Simulation summary

| compound | symmetry | case | measured | method | remark | result |
|---|---|---|---|---|---|---|
| InAuBa$_{3}$ | Pnma, #62 | - | - | DFT-r2SCAN | - | net magnetic moment 0.00 μB per atom |
| Ba$_{2}$S$_{3}$ (100) | I4$_{1}$md, #109 | - | - | r²SCAN+rVV10 | - | semilocal electron affinity 2.30 eV; semilocal ionisation energy 4.10 eV |
| SrPd5 | P6/mmm | - | - | DFT (LDA) | - | formation energy -0.36 eV per atom |
| PbSc$_{3}$S | Cmcm, #63 | - | - | DFT-r2SCAN | - | net magnetic moment 0.00 μB per atom |
| Y2SiO5 | C2/c | - | Y2SiO5 (phase not stated): density = 4.49 g/cm³ | DFT-HSE06 | - | calculated least direct gap 6.25 eV; calculated band gap with spin-orbit coupling 6.21 eV; density 4.19 g/cm³; energy above competing phases 27 meV/atom |
| In$_{2}$Mn$_{5}$Si | I4/mmm, #139 | - | - | DFT-r2SCAN | the magnetic order is undecided | net magnetic moment 0.38 μB per atom |
| inverse perovskite SnSr$_{3}$O | - | - | - | DFT-r2SCAN | - | net magnetic moment 0.00 μB per atom |
| half-Heusler PdYSb | - | - | - | DFT-HSE06 | - | bulk modulus in HSE06 96 GPa; shear modulus in HSE06 49 GPa; Young's modulus in HSE06 125 GPa |
| Cu$_{5}$Ca | P6/mmm, #191 | spin polarization neglected | - | DFT-r2SCAN | - | formation energy -0.12 eV per atom |
| Pt$_{3}$Ta | Pmmn, #59 | - | - | DFT-r2SCAN | - | net magnetic moment 0.00 μB per atom |
| A15 Nb3Os | Pm-3n | - | volume = 16.93 Å³/atom (diffraction) | DFT-PBEsol | - | volume 16.7 Å³ per atom |
| In2V2O7 | Fd-3m | - | - | r²SCAN+U | - | shear modulus 66 GPa; Young's modulus 179 GPa |
| Ga3PdSm | I-4m2 | - | - | r²SCAN+rVV10 | 4f moments left out | net magnetic moment 0.00 μB per atom |
| Ho$_{4}$Ge$_{3}$Si | Pmm2, #25 | - | - | DFT-r2SCAN | - | density 8.58 g/cm³; energy above competing phases 5 meV/atom; states at Fermi level 0.42 per eV per atom |
| InAuSe$_{2}$ | I$\bar{4}$2m, #121 | - | - | r²SCAN+rVV10 | - | formation energy -0.43 eV per atom |
| HfBaN$_{2}$ | P4/nmm, #129 | - | - | DFT-r2SCAN | - | density-of-states mass of the electrons 1.00 mₑ; density-of-states mass of the holes 2.96 mₑ; electrons' least distance to the next band, among the states near their edge 0.10 eV; electron mass in the lightest direction 0.22 mₑ; distance from the electrons' edge to the other spin's 0.00 eV; electrons' distance to the next band at their edge 0.14 eV |
| Ag$_{3}$Tb$_{2}$CsSe$_{5}$ | Cmcm, #63 | - | volume = 26.14 Å³/atom (diffraction) | r²SCAN+rVV10 | - | volume 26.0 Å³ per atom |
| V$_{2}$B$_{3}$ | Cmcm, #63 | dilute Y solute | - | DFT-r2SCAN | - | heat of solution of Y 1.48 eV; heat of solution of Y at saturation 3.19 eV; change of volume by one atom of Y 11.6 Å³ |
| Ge$_{2}$Se$_{3}$ | R$\bar{3}$m, #166 | V$_\text{Se}^{×}$, Se-rich conditions | - | r²SCAN+rVV10 | - | formation energy 1.21 eV |
| Ga$_{5}$As$_{3}$Te$_{3}$ | Cm, #8 | - | - | r²SCAN+rVV10 | - | elongation of the equilibrium shape 1.04 |
| MgCa$_{7}$Si$_{8}$Te$_{8}$O$_{48}$ | P312, #149 | - | - | r²SCANh | - | calculated band gap 5.34 eV |
| BiZrO4 | P-1 | - | - | an optimally tuned hybrid (PBE-based, with a spin-orbit correction) | - | calculated excess of the least direct gap over the band gap, by the optimally tuned hybrid 0.00 eV |
| Al$_{3}$Pd$_{2}$Gd | P6/mmm, #191 | - | - | DFT-r2SCAN | - | calculated band gap 0.00 eV |
| GaCaP (110) | P4/nmm, #129 | - | - | DFT-r2SCAN | - | surface energy 0.40 J/m² |